## HfTiS4 in C2/c, two-dimensional (2D) nanosheet, 2-layer-thick film
PBE+D3(BJ) results
calculated bandgap: 0.4 eV

## CdZnTe2 in R3m, (11-20) surface, 4.4 Å film
DFT-LDA results
calculated bandgap: 2.3 eV

## GeSiO4(110) surface in C2221, 5.1 Å thick film
DFT (PBE) results
calculated bandgap: 4.1 eV

## In6Te3Se2S, two-dimensional (2D) nanosheet
DFT (PBE) results
calculated bandgap: 1.4 eV

## YAgTe2 in P-421m, (100) surface, 3.5 Å film
HSE06@PBE results
calculated bandgap: 1.8 eV

## monoclinic sodium hydroxide(010) surface, 5.1 Å thick film
HSE06@PBE results
calculated bandgap: 4.1 eV

## monoclinic indium germanate
DFT (PBEsol) results
calculated bandgap: 2.0 eV
measured: band gap = 4.43 eV

## InGaAsSb(11-20) surface in R3m, 8.6 Å thick film
PW91 results
calculated bandgap: 0.8 eV

## NaAgP4Bi2Se12 in P1
HSE06+D3(BJ) results
calculated bandgap: 2.5 eV

## Na4SeSO8 in F222
PBE0@PBE results
calculated bandgap: 6.3 eV

## β-Si3N4 in P63/m, (0001) surface, 4.4 Å film
AM05 results
calculated bandgap: 1.2 eV
measured: bulk Si3N4 (amorphous): band gap = 5.0 eV (stoichiometric)

## LiBi(110) surface in P4/mmm, 9.4 Å thick film
DFT (PBE) results
calculated bandgap: 0.0 eV
measured: bulk LiBi (P4/mmm): band gap = 0 eV (a metal, no gap)